rutile SnO2 in P42/mnm, at 5 GPa
functional: r2SCAN
arithmetic mean of the Voigt and Reuss shear moduli: 98.98 GPa
E_VRH: 260.0 GPa
elastic constant C11: 276.0 GPa
elastic constant C12: 206.8 GPa
elastic constant C13: 172.9 GPa
expt.: SnO2 (P42/mnm) at ambient pressure: Young's modulus 263 GPa (298 K), C11 261.7 GPa (single crystal); SnO2 (cassiterite (rutile structure), P42/mnm) at ambient pressure: C12 177.2 GPa (298 K), C13 155.5 GPa (298 K); SnO2 (rutile, P42/mnm) at ambient pressure: shear modulus 101.8 GPa

h-boron nitride, under 3 GPa
functional: GFN1-xTB (tight binding)
arithmetic mean of the Voigt and Reuss shear moduli: 94.99 GPa
E_VRH: 238.9 GPa
elastic constant C11: 965.8 GPa
elastic constant C12: 279.8 GPa
elastic constant C13: 9.21 GPa
expt.: BN (cubic, F-43m) at ambient pressure: shear modulus 409 GPa (isotropic average); BN (hexagonal layered, P63/mmc) at ambient pressure: C11 788 GPa (Brillouin scattering); BN (hexagonal, P63/mmc): Young's modulus 85.22 GPa (ceramic, 297 K, hot-pressed, 97% BN, parallel to molding pressure); BN (hexagonal, P63/mmc) at ambient pressure: C12 150 GPa (pyrolytic)

Ga5AlSb6 in R3
functional: PET-OMat-S (machine-learned potential)
arithmetic mean of the Voigt and Reuss shear moduli: 27.49 GPa
E_VRH: 68.35 GPa
elastic constant C11: 83.90 GPa
elastic constant C12: 29.36 GPa
elastic constant C13: 19.56 GPa
elastic constant C33: 94.01 GPa

PdMg in P4/mmm
functional: PET-MAD-S 1.6 (machine-learned potential)
remark: doubtful: it relaxed to a cell whose proportions differ from the given one's by over 8%
arithmetic mean of the Voigt and Reuss shear moduli: 31.11 GPa
E_VRH: 83.88 GPa
ΔE relative to the CsCl-type structure: -0.49 meV/atom
Poisson's ratio (Voigt–Reuss–Hill average): 0.348
polycrystalline longitudinal sound velocity: 4.395 km s⁻¹
S-wave velocity of the polycrystalline material: 2.120 km s⁻¹

Mo3Fe3Ga2C2 in P-4m2
functional: MACE-MPA-0 (machine-learned potential)
arithmetic mean of the Voigt and Reuss shear moduli: 96.11 GPa
E_VRH: 253.0 GPa
elastic constant C11: 404.1 GPa
elastic constant C12: 145.2 GPa
elastic constant C13: 146.0 GPa
elastic constant C33: 384.4 GPa

Ba2TiTaO6 in P4/mmm
functional: SevenNet-0 (machine-learned potential)
arithmetic mean of the Voigt and Reuss shear moduli: 84.37 GPa
E_VRH: 214.0 GPa
elastic constant C11: 282.1 GPa
elastic constant C12: 104.5 GPa
elastic constant C13: 96.54 GPa
elastic constant C33: 233.6 GPa

TiCu in P3m1
functional: EAM (force field)
arithmetic mean of the Voigt and Reuss shear moduli: 32.52 GPa
E_VRH: 88.10 GPa
elastic constant C11: 137.9 GPa
elastic constant C12: 94.38 GPa
elastic constant C13: 64.95 GPa
elastic constant C33: 186.3 GPa
expt.: TiCu (amorphous): Young's modulus 96.7 GPa (293 K)

ZrSSe in P3m1
functional: PET-OMat-S+D3(BJ) (machine-learned potential)
arithmetic mean of the Voigt and Reuss shear moduli: 27.09 GPa
E_VRH: 66.41 GPa
elastic constant C11: 122.0 GPa
elastic constant C12: 29.66 GPa
elastic constant C13: 13.06 GPa
elastic constant C33: 48.85 GPa

CoAg in P2/m
functional: EAM (force field)
arithmetic mean of the Voigt and Reuss shear moduli: 49.46 GPa
E_VRH: 133.9 GPa
Poisson's ratio (Voigt–Reuss–Hill average): 0.354
polycrystalline longitudinal sound velocity: 4.750 km s⁻¹
S-wave velocity of the polycrystalline material: 2.259 km s⁻¹
Debye temperature derived from elastic moduli: 311.8 K

CdS in P3221, on the lattice of HgS
functional: PET-MAD-S 1.6+D3(BJ) (machine-learned potential)
arithmetic mean of the Voigt and Reuss shear moduli: 23.23 GPa
E_VRH: 59.86 GPa
elastic constant C11: 72.85 GPa
elastic constant C12: 26.98 GPa
elastic constant C13: 34.37 GPa
elastic constant C33: 92.01 GPa
expt.: unstrained CdS (P63mc): shear modulus 15 GPa, Young's modulus 42 GPa

Nb3Al3C5 in P63/mmc
functional: SevenNet-0 (machine-learned potential)
arithmetic mean of the Voigt and Reuss shear moduli: 99.72 GPa
E_VRH: 257.2 GPa
elastic constant C11: 366.0 GPa
elastic constant C12: 174.5 GPa
elastic constant C13: 121.6 GPa
elastic constant C33: 290.9 GPa

Sn2Ge3Se3Te2 in R3m
functional: PET-OMAD-S (machine-learned potential)
arithmetic mean of the Voigt and Reuss shear moduli: 19.79 GPa
E_VRH: 50.91 GPa
Poisson's ratio (Voigt–Reuss–Hill average): 0.286
polycrystalline longitudinal sound velocity: 3.265 km s⁻¹
S-wave velocity of the polycrystalline material: 1.786 km s⁻¹
Debye temperature derived from elastic moduli: 201.8 K

KLiMnS2 in I-4m2
functional: PBEsol
remark: not the ground state
arithmetic mean of the Voigt and Reuss shear moduli: 14.62 GPa
E_VRH: 37.75 GPa
elastic constant C11: 71.54 GPa
elastic constant C12: 13.17 GPa
elastic constant C13: 14.60 GPa
elastic constant C33: 47.50 GPa

RuNi2Cu in P-6m2
functional: PET-OMat-S (machine-learned potential)
arithmetic mean of the Voigt and Reuss shear moduli: 79.18 GPa
E_VRH: 209.1 GPa
elastic constant C11: 309.8 GPa
elastic constant C12: 145.0 GPa
elastic constant C13: 130.3 GPa
elastic constant C33: 313.0 GPa

Cd3SSeTe in Cc
functional: Stillinger-Weber (force field)
arithmetic mean of the Voigt and Reuss shear moduli: 28.70 GPa
E_VRH: 72.54 GPa
highest Γ-point phonon frequency of the simulation cell: 349.9 cm-1
configurational energy relative to the ordered Cm structure containing 71% unlike pairs: -0.296 meV/atom

Mg2PBr in R3m, at the lattice parameters of Mg2PI
functional: PBE+D3(BJ)
arithmetic mean of the Voigt and Reuss shear moduli: 7.52 GPa
E_VRH: 18.62 GPa
elastic constant C11: 58.01 GPa
elastic constant C12: 29.99 GPa
elastic constant C13: 1.83 GPa